First-principles data

Calculations on CaSnSiO5 [C2/c] with r²SCANh yield a static dielectric constant of 17.1. Experimentally, CaSnSiO5 (C2/c) has a static permittivity of 11.4 (polycrystal, microwave dielectric measurement). With r2SCAN, we obtain for Sr2Nb2O7 [C2/m] a static dielectric constant of 13.0. Measurements on Sr2Nb2O7 (Cmc21) find a static permittivity of 42 (at 100 kHz). With HSEsol, we obtain for CdAlSbTe [Cc] a static dielectric constant of 11.3. Calculations on CaLaCrTiO6 [P21] with r²SCAN+U, with HSE06's ε∞ yield a static dielectric constant of 57.1. Calculations on In2V2O7 [C2/m] with r²SCAN+U, with HSE06's ε∞ yield a static dielectric constant of 33.7. With r²SCAN+U, we obtain for CsBaCoF6 [F-43m] a static dielectric constant of 12.7. Calculations on InB3O6 [C2] with r²SCANh yield a static dielectric constant of 5.3. With r²SCAN+U, with HSE06's ε∞, we obtain for kambaldaite (NaNi4(CO3)3(OH)3·3H2O) a static dielectric constant of 6.3. Calculations on CrN2 [P63/mmc] with r2SCAN yield a static dielectric constant of 24.3. With r2SCAN, we obtain for La3BiSe6 [Cmc21] a static dielectric constant of 18.0. With r²SCAN+rVV10, with HSE06's ε∞, we obtain for Mg4MnTe5 [I-4] a static dielectric constant of 7.4. Calculations on ZnAlPSe [R3m] with HSEsol yield a static dielectric constant of 9.2. Calculations on CaHf15O31 [P1] with r2SCAN yield a static dielectric constant of 17.4. With HSE06, we obtain for Sc3AlO6 [Ia-3] a static dielectric constant of 13.3. Calculations on VO [Pmmn] with r²SCAN+U, with HSE06's ε∞ yield a static dielectric constant of 10.3. Calculations on PbSb2O6-type SrSb2O6 [P-31m] with r²SCANh yield a static dielectric constant of 8.4.